Computed values

Calculations on ordered In0.5Ga0.5P0.5Sb0.5 (Pmm2) (+1.2% equibiaxial strain in (100)) with SevenNet-l3i5+D3(BJ) (machine-learned potential) (remark: without LO-TO splitting) yield a highest zone-center phonon frequency of 329 cm⁻¹. With r2SCAN meta-GGA, we obtain for gold (Au) a density of states within about 0.2 eV of the Fermi level of 0.271 states/eV per atom, a mean Fermi velocity of 14.22 10⁵ m/s, a shear modulus (Hill average) of 18.79 GPa, a Young's modulus (Hill average) of 54.19 GPa, an elastic constant C11 of 169.7 GPa and an elastic constant C12 of 147.4 GPa. Measurements on it find a shear modulus of 27 GPa (polycrystal, pure, annealed), a Young's modulus of 80 GPa (fcc, 298 K), a C11 of 190 GPa and a C12 of 157 GPa (fcc, single crystal, 298 K). With DFT (PBE), we obtain for Re2S3Se (P-3m1) (remark: doubtful: it includes the strain energy of another functional's geometry) a formation energy of -0.25 eV per atom. Calculations on Ga4N3As (P3m1) (uniaxially strained by -1.5% along [1-100]) with DFT-LDA yield a volume of 13.3 Å³ per atom. Calculations on STO (SrTiO3) (Amm2) (uniaxially strained by -1.5% along [001]) with DFT (PBEsol) (remark: doubtful) yield a volume of 11.8 Å³ per atom. Experimentally, unstrained SrTiO3 (Pm-3m) has a volume of 11.85 Å³/atom (diffraction). With DFT-LDA, we obtain for PbBeS2 (I4/mcm) a formation energy of -0.68 eV per atom. Calculations on SnGe2O6 (C2) (C2 order with 33% unlike pairs) with DFT (PBEsol) (remark: doubtful: it includes the strain energy of another functional's geometry) yield a formation energy of -1.54 eV per atom. With DFT (PBEsol), we obtain for rutile (titania) ([001] axis strained by +2%, remaining dimensions unchanged) a lowest optical phonon at the zone centre (negative if imaginary) of -109.2 cm⁻¹, a mean electronic relative permittivity of 8.101 and a long-wavelength refractive index (mean over directions) of 2.846. Measurements on unstrained TiO2 (rutile, P42/mnm) find an electronic permittivity of 7.37 (weighted mean over directions) and a refractive index of 2.616 (at 589 nm, lower of two principal indices). With DFT (PBE), we obtain for Li2CrO3 (lithium chromium oxide) (Cc) a volume of 8.4 Å³ per atom. With PBE+D2, we obtain for ordered Mg0.5Zn0.5O (Pmc21) (shear strain of +4.5% between the [001] and [100] directions) a calculated smallest direct gap of 2.088 eV. Experimentally, Mg0.5Zn0.5O (alloy, P63mc) has a band gap of 4.5 eV (film). With r2SCAN+rVV10, we obtain for Ga4N3P (P3m1) a density of states within about 0.2 eV of the Fermi level of 0.051 states/eV per atom. With DFT (PBE), we obtain for WIrO6 (tungsten iridium oxide) (P4/mmm) ((100) plane strained biaxially by +1%, remaining dimensions unchanged) a calculated band gap of 0.00 eV. Calculations on InGa5P5As (P3m1) (+1% uniaxial strain along [0001]) with GFN1-xTB (tight binding) yield an energy relative to the unstrained cell of 0.847 meV/atom and a uniaxial stress, positive in tension of 1.167 GPa. With DFT (PBEsol), we obtain for ordered Si0.5Sn0.5 (P63mc) a formation energy of 0.15 eV per atom. With DFT (PBEsol), we obtain for ordered Hf0.75Zr0.25O2 (P-4m2) (+1.5% equibiaxial strain in (100)) a lattice constant c of 10.44 Å, a density of 9.439 g/cm³, a mean distance to the nearest neighbour of 2.056 Å, a shortest distance from Zr to its first shell of neighbours of 2.055 Å, a longest distance from Zr to its first shell of neighbours of 2.080 Å and a strain normal to the (100) plane of -1.160 %. With EAM (force field), we obtain for the Zr-Ta-Co compound Zr2TaCo3 (Cm) (remark: doubtful: it relaxed to a cell whose proportions differ from the given one's by over 8%) a shear modulus (Hill average) of 28.72 GPa, a Young's modulus (Hill average) of 80.48 GPa, a Poisson's ratio (Hill average) of 0.401, a longitudinal speed of sound in a polycrystal of 4.264 km/s, a transverse speed of sound in a polycrystal of 1.732 km/s and an elastic Debye temperature of 233.6 K. With MACE-MPA-0 (machine-learned potential), we obtain for Ba2MnCoO6 (barium manganese cobalt oxide) (P4/mmm) a volume of 13.1 Å³ per atom. With r2SCAN meta-GGA, we obtain for AgCu2Sn (Pm) (+1.2% uniaxial strain along [001]) (remark: doubtful) an energy relative to the unstrained cell of 0.312 meV/atom. With DFT (PBEsol), we obtain for wurtzite aluminum arsenide (P63mc) an elastic constant C13 of 36.52 GPa, an elastic constant C33 of 146.8 GPa, an elastic constant C44 of 30.96 GPa, a Poisson's ratio (Hill average) of 0.277, a Vickers hardness (empirical estimate) of 5.738 GPa and a longitudinal speed of sound in a polycrystal of 5.772 km/s. When AlAs (F-43m) is measured, the Poisson's ratio is 0.27 and the longitudinal speed of sound is 5.7 km/s (approximate, derived from GaAs/AlAs superlattice line frequencies with elastic model, along growth axis, Raman folded acoustic phonons). When AlAs (sphalerite, F-43m) is measured, the microindentation hardness is 5 GPa (50 g load). Calculations on the Fe-Co compound Fe3Co (Pm-3m) (in the unit cell of Fe3Pt) with DFT (PBEsol) yield a density of states within about 0.2 eV of the Fermi level of 1.331 states/eV per atom, a mean Fermi velocity of 2.460 10⁵ m/s, a spin polarisation near the Fermi level of -74.04 %, a largest spin moment on one atom of 2.641 μB and a Drude plasma energy (mean over directions) of 5.606 eV. With DFT (PBEsol), we obtain for IrCoSi2 (iridium cobalt silicide) (P21) (uniaxially strained by +1.2% along [001]) a longest distance from Ir to its first shell of neighbours of 2.870 Å and a mean transverse strain of -0.431 %. With DFT (PBEsol), we obtain for TiTaO4 (Cmmm) (remark: doubtful: it includes the strain energy of another functional's geometry) a formation energy of -2.97 eV per atom. Calculations on a sheet of ZnO with HSE06 hybrid DFT yield an ionization potential of 5.73 eV. Calculations on gray tin (tin) with DFT (PBEsol) yield a volume of 34.9 Å³ per atom. In the lab, it shows a volume of 34.19 Å³/atom (diffraction).